* TaWMo$_{2}$P$_{4}$ (space group Pmm2, No. 25), +1.6% biaxial strain in the (001) plane, other dimensions held: r²SCAN density of states N(E) averaged over approximately E$_{F}$ ± 0.2 eV 0.371 states/eV per atom, strain energy per atom 13.12 meV per atom, avg. in-plane stress (+ = tension) 8.710 GPa
* Ca$_{2}$GaSi (space group Amm2, No. 38): PBEsol density of states N(E) averaged over approximately E$_{F}$ ± 0.2 eV 0.330 states/eV per atom, mean magnitude of the group velocity on the Fermi surface 4.110 10⁵ m/s
* Mn (space group Fm-3m, No. 225): AM05 (remark: doubtful) density of states N(E) averaged over approximately E$_{F}$ ± 0.2 eV 1.438 states/eV per atom, mean magnitude of the group velocity on the Fermi surface 4.135 10⁵ m/s
* MnCoPt3Pd3 (space group P-4m2), on the lattice of MnCoPt3Ni3: PBE density of states N(E) averaged over approximately E$_{F}$ ± 0.2 eV 1.107 states/eV per atom, degree of spin polarisation around E$_{F}$ -21.76 %, maximum local spin moment 3.556 Bohr magnetons
* TaV$_{2}$CN$_{2}$ (space group Amm2, No. 38), -0.8% biaxial strain in the (001) plane: LDA density of states N(E) averaged over approximately E$_{F}$ ± 0.2 eV 0.587 states/eV per atom
* delta′-Ti$_{2}$N (space group I4$_{1}$/amd, No. 141), at 7.5 GPa: LAK density of states N(E) averaged over approximately E$_{F}$ ± 0.2 eV 0.403 states/eV per atom
* Mg$_{2}$CdFeO$_{4}$ (space group P4/mmm, No. 123), at 10 GPa: PBE density of states N(E) averaged over approximately E$_{F}$ ± 0.2 eV 0.369 states/eV per atom, degree of spin polarisation around E$_{F}$ -69.78 %, maximum local spin moment 2.514 Bohr magnetons
* SrMn$_{2}$O$_{3}$ (space group Cmmm, No. 65): PBE density of states N(E) averaged over approximately E$_{F}$ ± 0.2 eV 0.385 states/eV per atom, degree of spin polarisation around E$_{F}$ -27.67 %, maximum local spin moment 3.467 Bohr magnetons
* bcc In: LDA density of states N(E) averaged over approximately E$_{F}$ ± 0.2 eV 0.472 states/eV per atom, mean magnitude of the group velocity on the Fermi surface 14.61 10⁵ m/s
* tetragonal TiH$_{2}$: r²SCAN density of states N(E) averaged over approximately E$_{F}$ ± 0.2 eV 0.364 states/eV per atom, mean magnitude of the group velocity on the Fermi surface 2.605 10⁵ m/s, VRH shear modulus G 18.42 GPa, Young's modulus (Voigt–Reuss–Hill average) 53.09 GPa, elastic constant C$_{11}$ 221.3 GPa, elastic constant C$_{12}$ 117.0 GPa
* LaMn2Si2 (space group I4/mmm), -1.5% biaxial strain in the (001) plane: PBEsol density of states N(E) averaged over approximately E$_{F}$ ± 0.2 eV 0.577 states/eV per atom, degree of spin polarisation around E$_{F}$ 7.29 %, maximum local spin moment 1.723 Bohr magnetons, strain energy per atom 4.919 meV per atom, avg. in-plane stress (+ = tension) -3.029 GPa [experiment: unstrained LaMn2Si2 (I4/mmm): ordered moment 2.4 μB (for Mn, 2 K, neutron diffraction)]
* RbMnTe2 (space group I-4m2): PBE density of states N(E) averaged over approximately E$_{F}$ ± 0.2 eV 0.408 states/eV per atom, mean magnitude of the group velocity on the Fermi surface 3.922 10⁵ m/s, degree of spin polarisation around E$_{F}$ 99.98 %, maximum local spin moment 3.681 Bohr magnetons
* ordered Ba$_{0.5}$Ca$_{0.5}$AuSi (space group Pmm2, No. 25), -4.5% uniaxial strain along [001]: PBE density of states N(E) averaged over approximately E$_{F}$ ± 0.2 eV 0.564 states/eV per atom
* ordered Ta$_{0.5}$Nb$_{0.5}$C (space group P4/mmm, No. 123): PW91 density of states N(E) averaged over approximately E$_{F}$ ± 0.2 eV 0.342 states/eV per atom, mean magnitude of the group velocity on the Fermi surface 8.523 10⁵ m/s
* Cu, at 10 GPa: LDA density of states N(E) averaged over approximately E$_{F}$ ± 0.2 eV 0.276 states/eV per atom, mean magnitude of the group velocity on the Fermi surface 11.49 10⁵ m/s
* AgGaSSe (space group P3m1): PBE+D3(BJ) density of states N(E) averaged over approximately E$_{F}$ ± 0.2 eV 0.399 states/eV per atom